{"formula": "Na2ZnSnCl6", "sg": "R3", "xc": "PET-OMat-S (machine-learned potential)", "remark": "without LO-TO splitting", "top zone-centre optical mode [cm^-1]": 251}
{"formula": "Sc3CoPt2", "sg": "No. 123", "xc": "DFT (LDA)", "formation energy per atom [eV per atom]": -0.95}
{"formula": "H5NCl2", "sg": "No. 44", "case": "+1.8% shear strain between [010] and [001]", "xc": "r2SCAN+rVV10", "remark": "doubtful", "direction-averaged hole mass mh (harmonic mean) [m_e]": 3.944}
{"formula": "Fe2CoPt2Ni", "sg": "No. 99", "xc": "r2SCAN+rVV10", "mean density of states in a window of roughly ±0.2 eV centred on EF [states/eV per atom]": 0.831, "spin polarization near EF [%]": -66.41, "maximum local spin moment [μB]": 3.244}
{"formula": "PtHgF6", "sg": "No. 148", "xc": "WC", "formation energy per atom [eV per atom]": -1.62}
{"formula": "TiPt2Al", "sg": "No. 123", "case": "-3% biaxial strain in the (001) plane", "xc": "EAM (force field)", "remark": "doubtful: it relaxed to a cell whose proportions differ from the given one's by over 8%; without LO-TO splitting", "top zone-centre optical mode [cm^-1]": 268}
{"formula": "Pb4SnS3Se2", "sg": "No. 139", "case": "+2% uniaxial strain along [110]", "xc": "DFT-PBEsol", "strain energy per atom [meV atom⁻¹]": 4.214, "tension-positive uniaxial stress [GPa]": 2.491}
{"formula": "Ta11Mo", "sg": "No. 71", "xc": "PET-MAD-S 1.6 (machine-learned potential)", "softest optical mode frequency at q = 0 (negative if unstable) [cm^-1]": 71.85}
{"formula": "UAs2", "sg": "No. 62", "case": "+1.2% biaxial strain in the (100) plane", "xc": "SevenNet-0 (machine-learned potential)", "strain energy per atom [meV atom⁻¹]": 2.154, "avg. in-plane stress (+ = tension) [GPa]": 1.321}
{"formula": "SrNiF4", "sg": "Cmcm", "xc": "DFT-HSE06", "net magnetization [μB/atom]": 0.33}
{"formula": "tetragonal Ba2CaReO6", "xc": "SCAN+rVV10", "formation energy per atom [eV per atom]": -2.82}
{"formula": "Fe3B", "sg": "I-42m", "case": "-1.5% biaxial strain in the (001) plane", "xc": "DFT-PBEsol", "net magnetization [μB/atom]": 1.25}
{"formula": "Ba3SrNb2O9", "sg": "No. 164", "case": "-1.2% uniaxial strain along [11-20]", "xc": "DFT-r2SCAN", "remark": "doubtful: the result may have an error that comes from the set-up or the analysis", "me* [m_e]": 0.83}
{"formula": "SrRuFeO6", "sg": "No. 163", "case": "-1.5% biaxial strain in the (0001) plane", "xc": "DFT-HSE06", "maximum local spin moment [μB]": 2.684, "avg. in-plane stress (+ = tension) [GPa]": -4.115}
{"formula": "ordered CrS1.5Se0.5", "sg": "No. 156", "xc": "vdW-DF-cx", "calculated Eg^dir [eV]": 0.608}
{"formula": "Cs2SnCl4I2", "sg": "No. 139", "xc": "DFT-PBEsol", "remark": "without LO-TO splitting", "top zone-centre optical mode [cm^-1]": 274}
{"formula": "Ba2InTe4", "sg": "No. 11", "case": "+2% biaxial strain in the (001) plane", "xc": "PET-OMAD-S (machine-learned potential)", "volume per atom [Å^3/atom]": 37.3}
{"formula": "Fr8Pd4Bi3Sb", "sg": "No. 44", "xc": "PET-MAD-S 1.6 (machine-learned potential)", "softest optical mode frequency at q = 0 (negative if unstable) [cm^-1]": 23.62}
{"formula": "Ti6O", "sg": "No. 163", "case": "+3.6% biaxial strain in the (10-10) plane", "experiment": "unstrained Ti6O (P-31c): a = 5.14, c = 9.48 Å (diffraction)", "xc": "DFT-r2SCAN", "unit cell dimension c [Å]": 9.803, "mass density [g cm⁻³]": 4.538, "⟨dNN⟩ [Å]": 2.112, "minimum first-shell coordination distance d_min of Ti [Å]": 2.101, "longest Ti bond length in the first coordination shell [Å]": 2.133, "strain perpendicular to the (10-10) plane [%]": -3.356}
{"formula": "monoclinic GdNbO4", "case": "+1% biaxial strain in the (001) plane", "experiment": "GdNbO4 (C2/c): b = 11.09 Å (diffraction, on the paper's own axes)", "xc": "DFT-PBEsol", "unit cell dimension a [Å]": 7.123, "unit-cell parameter b [Å]": 11.14, "unit cell dimension c [Å]": 5.093, "mass density [g cm⁻³]": 6.920, "⟨dNN⟩ [Å]": 1.956, "minimum first-shell coordination distance d_min of O [Å]": 1.855}
{"formula": "Hf3TiTa4Si4", "sg": "Amm2", "case": "-3% uniaxial strain along [010], other dimensions held", "xc": "DFT-PBEsol", "mean density of states in a window of roughly ±0.4 eV centred on EF [states/eV per atom]": 0.486, "strain energy per atom [meV atom⁻¹]": 19.68, "tension-positive uniaxial stress [GPa]": -12.63}
{"formula": "antifluorite K2IrBr6", "xc": "DFT-HSE06", "mean density of states in a window of roughly ±0.2 eV centred on EF [states/eV per atom]": 0.824}
{"formula": "C8H18N2O4", "sg": "C2/m", "case": "at 6 GPa", "xc": "PET-OMat-S+D3(BJ) (machine-learned potential)", "softest optical mode frequency at q = 0 (negative if unstable) [cm^-1]": -72.86}
{"formula": "Ba2CaS3", "sg": "P-3m1", "xc": "OFR2", "formation energy per atom [eV per atom]": -2.26}
{"formula": "NiZn2Cu4", "sg": "No. 160", "xc": "PET-OMat-S (machine-learned potential)", "volume per atom [Å^3/atom]": 12.3}
{"formula": "ZnTe", "sg": "No. 181", "case": "-3.6% biaxial strain in the (11-20) plane", "experiment": "unstrained ZnTe (zincblende, F-43m): hole mass = 0.6 m_e", "xc": "DFT-r2SCAN", "direction-averaged hole mass mh (harmonic mean) [m_e]": 0.184, "strain energy per atom [meV atom⁻¹]": 24.32, "avg. in-plane stress (+ = tension) [GPa]": -4.208}
{"formula": "ZrS", "sg": "No. 186", "experiment": "ZrS (P4/nmm): volume = 19.88 Å³/atom (diffraction)", "xc": "DFT-r2SCAN", "volume per atom [Å^3/atom]": 21.8}
{"formula": "CoPdSi4", "sg": "R-3m", "case": "on the lattice of RuPdSi4", "xc": "DFT-r2SCAN", "⟨dNN⟩ [Å]": 2.383, "⟨dNN⟩ (Co site, 8-fold coordination) [Å]": 2.398}
{"formula": "Mg2Hg2SSe3", "sg": "No. 156", "xc": "DFT-PBEsol", "volume per atom [Å^3/atom]": 26.7}
{"formula": "CsMgZn3As3", "sg": "No. 25", "xc": "DFT-r2SCAN", "formation energy per atom [eV per atom]": -0.52}
{"formula": "SeO2", "sg": "No. 26", "case": "-1% biaxial strain in the (010) plane", "experiment": "unstrained SeO2 (P42/mbc): refractive index = 1.76 (at 589 nm)", "xc": "r2SCAN+D3(BJ)", "absorption edge at α = 10 μm⁻¹ [eV]": 4.473, "589 nm reflectivity [%]": 13.75, "optical constant n at 589 nm": 2.179, "extinction coefficient at 589 nm": 0.000, "optical constant n at 193 nm": 2.296, "extinction coefficient at 193 nm": 1.288}
{"formula": "HfNbCGe", "sg": "No. 164", "case": "+1.2% biaxial strain in the (11-20) plane", "xc": "DFT-r2SCAN", "volume per atom [Å^3/atom]": 15.3}